Calculated properties

Crystal; Symmetry; System; Functional; Volume [Å³ per atom]; experiment
Ni3Mo3AlTi5; Cmm2, No. 35; -; DFT-PBEsol; 14.1; -
chalcopyrite CdGeP2; I-42d; -; DFT (LDA); 21.5; volume 22.15 Å³/atom (diffraction)
VPtGe; P21/m; +4.5% biaxial strain in the (100) plane; DFT-PBEsol; 14.8; -
In3SbSe2; Immm; at 0.5 GPa; BLYP; 29.1; -
HfTeS4; C2/m, No. 12; -; vdW-DF3-opt2; 23.3; -
BaFeO3; Pm-3m; -2.25% biaxial strain in the (001) plane; DFT-PBEsol; 11.4; unstrained BaFeO3 (R3m): volume 13.08 Å³/atom (293 K, diffraction)
ZnMgSi2Sb3P; P1, No. 1; -0.8% uniaxial strain along [001]; DFT (r2SCAN); 26.2; -
Au2KRbSeS; Amm2, No. 38; -; hybrid DFT (HSE06); 31.9; -
CuIrLaCa; P3m1, No. 156; -; hybrid DFT (HSE06); 24.8; -
AgLuSrS3; Cmcm, No. 63; -; hybrid DFT (HSE06); 22.5; -
Zn3BeTe4; R3m, No. 160; -; DFT-PBEsol; 26.4; -
ZnIn2; I4/mcm; -; PET-OMat-S (machine-learned potential); 23.2; -
TiSnO4; I-4m2; -; PET-OMat-S+D3(BJ) (machine-learned potential); 12.9; -
Ag4Pd2Ca; I4/mmm, No. 139; -; hybrid DFT (HSE06); 18.9; -
HgNa2SiS4; I-42m, No. 121; -; DFT (LDA); 23.1; -
Ga3CuAs2Se2; P-4m2, No. 115; -; DFT (r2SCAN); 22.3; -